Simulation summary

According to GW (G₀W₀@HSE06), copper indium sulfide in Fdd2 (I-4-type ordering) has a calculated E$_g$ of 0.99 eV. Experimentally, CuInS2 (I-42d) has a band gap of 1.5 eV (optical absorption and thermoreflectance).

At the PET-OMat-S+D3(BJ) (machine-learned potential) level, C4H3N3 in Pc (at 6 GPa) shows a lowest zone-center optical phonon frequency (negative if imaginary) of 98.69 1/cm.

At the DFT-LDA level, Co4Ni3Pd in P-6m2 shows a mean density of states in a window of roughly ±0.2 eV centred on E$_F$ of 1.035 states/eV per atom, a spin polarisation near the Fermi level of -69.31 % and a largest on-site spin moment of 1.689 μ_B.

According to DFT-LDA, Na$_6$CdSn$_2$ in C2/m (at p = 4 GPa) has a mean density of states in a window of roughly ±0.2 eV centred on E$_F$ of 0.178 states/eV per atom.

At the r2SCAN meta-GGA level, Ga$_5$P$_3$As$_2$ in C2 shows a hole effective mass (harmonic mean over directions) of 0.189 m₀.

According to MACE-MPA-0 (machine-learned potential), MoMnRuZn in F-43m has a polycrystalline longitudinal elastic wave velocity v$_l$ of 5.459 km s⁻¹, a polycrystalline shear wave velocity of 2.591 km s⁻¹ and a Debye characteristic temperature from elastic data of 360.1 K.

According to DFT (PBEsol), Rb$_2$MgMnF$_6$ in Fm-3m (NSP calculation) has an E − E$_{FM}$ (FM-initialized reference) of 2870 meV per Mn atom.

At the DFT (PBEsol) level, Ca3Co2O6 in R-3c shows an E$_f$ of -2.18 eV/atom.

According to rev-vdW-DF2, Na$_2$Ga$_2$S$_3$Se in R3m has a mean density of states in a window of roughly ±0.2 eV centred on E$_F$ of 0.716 states/eV per atom.

At the HSE06 hybrid DFT level, Ga$_3$AlN$_3$P in R3m (-1% (0001) biaxial strain) shows a strain perpendicular to the (0001) plane of 0.472 %.

At the MACE-MPA-0 (machine-learned potential) level, LiLa$_2$AgO$_2$Te$_2$ in P-4m2 shows a C44 of 23.59 GPa, a Poisson's ratio (Voigt–Reuss–Hill average) of 0.299, a polycrystalline longitudinal elastic wave velocity v$_l$ of 3.811 km s⁻¹, a polycrystalline shear wave velocity of 2.039 km s⁻¹ and a Debye characteristic temperature from elastic data of 241.9 K.

At the PET-OMAD-S (machine-learned potential) level, zirconium germanate in P4/nbm shows a V/N of 10.3 Å³ per atom. In experiments on ZrGeO4 (I41/a), the volume is 10.41 Å³/atom (diffraction).

According to PET-OMat-S (machine-learned potential), Pd$_5$In in C2/m has a lowest zone-center optical phonon frequency (negative if imaginary) of 83.46 1/cm.

At the DFT (PBEsol) level, MgIrLi$_2$ in P4/mmm shows a calculated E$_g$ of 0.00 eV.

According to OFR2, Ag$_6$CdIn in P4/mmm has a V/N of 17.7 Å³ per atom.

According to r²SCAN+rVV10, CdMnSi in P4/nmm has a net spin moment of 0.00 μB/atom.

According to DFT (PBEsol), W3Pt in Pm-3n has an E$_f$ of 0.00 eV/atom.

At the r²SCAN+D3(BJ) level, InBi$_4$Se$_7$ in P-3m1 (+1% (0001) biaxial strain) shows a V/N of 28.6 Å³ per atom.

According to HSE06 hybrid DFT, Ba$_2$CaMoO$_6$ in C2/m has a calculated lowest direct band-gap energy E$_{dir}$ of 3.645 eV.

At the mTASK level, Al7PAs2Sb4 in R3m (at 2 GPa) shows a calculated lowest direct band-gap energy E$_{dir}$ of 1.990 eV.

According to rigid-ion Morse (force field), tetragonal strontium stannate (-3% (001) biaxial strain) has a V/N of 12.9 Å³ per atom. In the lab, unstrained SrSnO3 (Pnma) shows a volume of 13.07 Å³/atom (diffraction).

At the DFT (PBEsol) level, Y$_6$ScInN$_8$ in C2/m (ε$_{biax}$ = +2% in the (001) plane, all other strains zero) shows a strain energy of 13.70 meV atom⁻¹ and a mean in-plane stress σ$_∥$ (positive = tensile) of 7.854 GPa.

At the r2SCAN meta-GGA level, Ga2Al6P6BiSb in Cm (at 1.5 GPa) shows a calculated E$_g$ of 0.00 eV.

At the rVV10 level, C$_4$H$_4$TlI$_3$N$_2$ in P-1 (-1.5% strain applied along the [010] axis) (remark: doubtful) shows a hole effective mass (harmonic mean over directions) of 3.227 m₀.

At the CAM-B3LYP level, C22H18N4O6S2 in P21/c (+1.5% uniaxial strain along [100]) (remark: doubtful: the k-mesh, or the interpolation on it, may be too coarse) shows a calculated lowest direct band-gap energy E$_{dir}$ of 4.495 eV.

At the r2SCAN meta-GGA level, Pt$_3$Ni$_4$Ge$_4$ in P3m1 (+1.6% strain applied along the [0001] axis) shows a lattice parameter a of 3.937 Å, a unit cell dimension c of 11.69 Å, a theoretical density of 11.76 g cm⁻³, a ⟨d$_{NN}$⟩ of 2.400 Å, a minimum distance from Pt to its nearest neighbors of 2.425 Å and a longest Pt–neighbour distance in the first coordination sphere of 2.936 Å.

According to DFT (PBEsol), PtRuCu2Al6 in P3m1 has a mean density of states in a window of roughly ±0.2 eV centred on E$_F$ of 0.264 states/eV per atom.

At the GFN1-xTB (tight binding) level, Ag$_7$Al in Pmmm (remark: doubtful: it relaxed to a cell whose proportions differ from the given one's by over 8%) shows a bulk modulus K of 102 GPa.

At the HSE06 hybrid DFT level, TlIrS2 in P63/mmc shows an E$_f$ of -0.47 eV/atom.

At the DFT (PBEsol) level, Mn$_3$AlB$_4$ in Pmmm shows a calculated E$_g$ of 0.00 eV.

At the PET-OMAD-S (machine-learned potential) level, Sr$_2$AgPd$_3$Al$_4$ in P-4m2 shows a VRH shear modulus G of 19.53 GPa, a Hill-averaged Young's modulus of 54.09 GPa, a C11 of 109.3 GPa, a C12 of 47.16 GPa, a C13 of 74.40 GPa and a C33 of 101.1 GPa.

At the HLE17 level, Zr4Co in Ibam shows a mean density of states in a window of roughly ±0.2 eV centred on E$_F$ of 1.424 states/eV per atom.